Compound & Space group & Case & Functional & Remark & Highest Γ-point phonon frequency [1/cm] & experiment \\
\hline
tetragonal Cd$_{5}$S$_{2}$SeTe$_{2}$ & I-4m2, tetragonal & - & DFT-PBEsol & without LO-TO splitting & 256 & - \\
Ag4Mg2InGa & P4/mmm & - & hybrid DFT (HSE06) & without LO-TO splitting & 227 & - \\
HfAu2Cu & P4/mmm & - & DFT (r2SCAN) & without LO-TO splitting & 160 & - \\
MoCl6 & P-31m & - & optB86b-vdW & without LO-TO splitting & 376 & - \\
monoclinic SrCaYAgSe$_{4}$ & P2/m, monoclinic & +1.6% equibiaxial strain in (001), other strain components zero & DFT-PBEsol & without LO-TO splitting & 220 & - \\
rhombohedral In$_{3}$AlO$_{6}$ & R3, rhombohedral & - & DFT (r2SCAN) & without LO-TO splitting & 650 & - \\
orthorhombic Ge$_{2}$Sn$_{4}$SiC & Amm2, orthorhombic & +0.8% uniaxial strain parallel to [100] & DFT (r2SCAN) & without LO-TO splitting & 490 & - \\
α-N & Pa-3 & at 1.5 GPa & PBEsol+D3(BJ) & without LO-TO splitting & 2364 & N2 (Pa-3) at ambient pressure: highest zone-centre phonon = 2328 cm⁻¹ (Raman) \\
antiperovskite Mg$_{3}$NBi & - & at p = 15 GPa & DFT-PBEsol & without LO-TO splitting & 562 & - \\
geversite (PtSb$_{2}$) & - & biaxially strained by -0.75% in the (001) plane & DFT (r2SCAN) & without LO-TO splitting & 204 & unstrained PtSb2 (Pa-3): highest zone-centre phonon = 202 cm⁻¹ (single crystal, 295 K, far-infrared reflectivity) \\
hexagonal TaSnSe$_{2}$ & P-6m2, hexagonal & -0.75% uniaxial strain parallel to [1-100] & MACE-MPA-0 (machine-learned potential) & without LO-TO splitting & 253 & - \\
tetragonal CuGa$_{2}$AsS$_{2}$ & I-4m2, tetragonal & +2% uniaxial strain parallel to [100] & PET-MAD-S 1.6+D3(BJ) (machine-learned potential) & without LO-TO splitting & 336 & - \\
orthorhombic Sr$_{2}$TaNO$_{3}$ & Cmcm, orthorhombic & -3.6% equibiaxial strain in (010), other strain components zero & DFT-PBEsol & without LO-TO splitting & 1053 & - \\
tetragonal VPtAl$_{2}$ & P4/mmm, tetragonal & - & HISS & without LO-TO splitting & 390 & - \\
cubic Pt$_{7}$Cu & Fm-3m, cubic & - & DFT (r2SCAN) & without LO-TO splitting & 206 & - \\
LiAgIn2Te4 & I-4 & on the lattice of LiAgGa2Te4 & DFT (r2SCAN) & without LO-TO splitting & 391 & - \\
trigonal InAlN$_{2}$ & P3m1, trigonal & +0.8% uniaxial strain parallel to [1-100] & DFT (r2SCAN) & without LO-TO splitting & 724 & - \\
trigonal Cs$_{3}$ClI$_{2}$ & P-3m1, trigonal & - & DFT (r2SCAN) & without LO-TO splitting & 112 & - \\
hexagonal TiBiS$_{2}$ & P-6m2, hexagonal & - & PET-OMat-S (machine-learned potential) & without LO-TO splitting & 374 & - \\
hexagonal AgPdH$_{3}$ & P6$_{3}$/mmc, hexagonal & - & DFT (LDA) & without LO-TO splitting & 1423 & - \\
Zn2As2O7 & C2/m & - & DFT-PBEsol & without LO-TO splitting & 944 & - \\
tetragonal Nb$_{2}$WAu$_{2}$ & I4/mmm, tetragonal & - & hybrid DFT (HSE06) & without LO-TO splitting & 225 & - \\
hexagonal Ti$_{3}$Co & P6$_{3}$/mmc, hexagonal & with the lattice vectors of Ti$_{3}$Ga & DFT-PBEsol & without LO-TO splitting & 301 & - \\
orthorhombic Ca$_{4}$Au$_{4}$AsP$_{3}$ & Imm2, orthorhombic & - & DFT-PBEsol & without LO-TO splitting & 320 & - \\